First-principles data

According to PET-OMat-S (machine-learned potential), PbSnNaKBr$_{6}$ in R3, No. 146 has a ΔH$_{f}$ of -1.32 eV atom⁻¹.
According to r2SCAN+D3(BJ), ordered CdSe$_{0.8}$Te$_{0.2}$ in I4/m, No. 87 has a computed VBM–CBM gap of 0.00 eV. Measurements on CdSe0.8Te0.2 (alloy, P63mc) find a band gap of 1.56 eV (film, optical absorption).
At the SCAN level, SnInAgTe$_{2}$Se$_{2}$ in P1, No. 1 (remark: doubtful: it includes the strain energy of another functional's geometry) shows a ΔH$_{f}$ of -0.32 eV atom⁻¹.
According to vdW-DF-cx, AlGaCu$_{2}$Se$_{4}$ in I$\bar{4}$2m, No. 121 has a C$_{33}$ of 86.48 GPa, a C$_{44}$ of 29.30 GPa, a ν$_{H}$ of 0.349, a polycrystalline longitudinal elastic wave velocity v$_{l}$ of 4.420 km/s, a transverse wave speed c$_{T}$ in a polycrystalline solid of 2.127 km/s and an elastic-constant Debye temperature T$_{D}$ of 253.6 K.
According to DFT (PBEsol), ordered Zr$_{0.25}$Ti$_{0.75}$ in Cmcm, No. 63 has a density of electronic states g(E) within roughly 0.2 eV on either side of the Fermi level of 1.214 states/eV per atom.
According to DFT (PBEsol), SrLi$_{2}$Na$_{2}$P$_{2}$ in R$\bar{3}$m, No. 166 has a C$_{33}$ of 57.91 GPa, a C$_{44}$ of 27.49 GPa, a ν$_{H}$ of 0.186, a polycrystalline longitudinal elastic wave velocity v$_{l}$ of 5.614 km/s, a transverse wave speed c$_{T}$ in a polycrystalline solid of 3.487 km/s and an elastic-constant Debye temperature T$_{D}$ of 418.4 K.
According to PBEsol+SOC, MoVSe4 in P-6m2 has a magnetic moment per atom of 0.14 Bohr magnetons per atom.
According to DFT (PBEsol), Zn$_{2}$InZr in P4/mmm, No. 123 has an in-plane ρ$_{0}$ × λ (⊥ c) of 18.07 10⁻¹⁶ Ω m², a bulk resistivity × MFP, c direction of 13.74 10⁻¹⁶ Ω m², a ν$_{H}$ of 0.243, a polycrystalline longitudinal elastic wave velocity v$_{l}$ of 4.916 km/s, a transverse wave speed c$_{T}$ in a polycrystalline solid of 2.865 km/s and an elastic-constant Debye temperature T$_{D}$ of 363.2 K.
According to r2SCAN+SOC, Al$_{2}$ZnCu$_{4}$Sc in P4/mmm, No. 123 has a density of electronic states g(E) within roughly 0.2 eV on either side of the Fermi level of 0.360 states/eV per atom.
At the PET-OMAD-S (machine-learned potential) level, AlInSe$_{3}$ in R3c, No. 161 shows a ΔH$_{f}$ of -0.61 eV atom⁻¹.
At the SCAN+rVV10 level, InCa$_{2}$O$_{3}$Cl in P4/nmm, No. 129 shows a ΔH$_{f}$ of -2.57 eV atom⁻¹.
At the DFT (PBEsol) level, Al$_{4}$GaN$_{2}$P$_{3}$ in I$\bar{4}$m2, No. 119 (biaxially strained by -1.2% in the (001) plane) shows a strain energy per atom of 2.146 meV per atom and a mean biaxial stress (tension positive) of -1.861 GPa.
At the DFT (PBEsol) level, SnLa$_{2}$CaN in P4/mmm, No. 123 shows a compression modulus of 72 GPa.
At the optB86b-vdW level, silver cyanide (AgCN) in P6mm, No. 183 (remark: doubtful: it relaxed to a cell whose proportions differ from the given one's by over 8%; without LO-TO splitting) shows a highest phonon wavenumber at q = 0 (without LO–TO splitting) of 2242 1/cm. In the lab, AgCN (R3m) shows a highest zone-centre phonon of 2164 cm⁻¹ (powder, infrared spectroscopy).
According to HSE12, Al$_{2}$PtBa$_{2}$ in R$\bar{3}$m, No. 166 has a cell volume per atom of 33.7 Å³ per atom.
At the rVV10 level, InSiTe$_{3}$ in P$\bar{3}$1m, No. 162 ([1$\bar{1}$00] axis strained uniaxially by -0.8%) (remark: without LO-TO splitting) shows a highest phonon wavenumber at q = 0 (without LO–TO splitting) of 455 1/cm.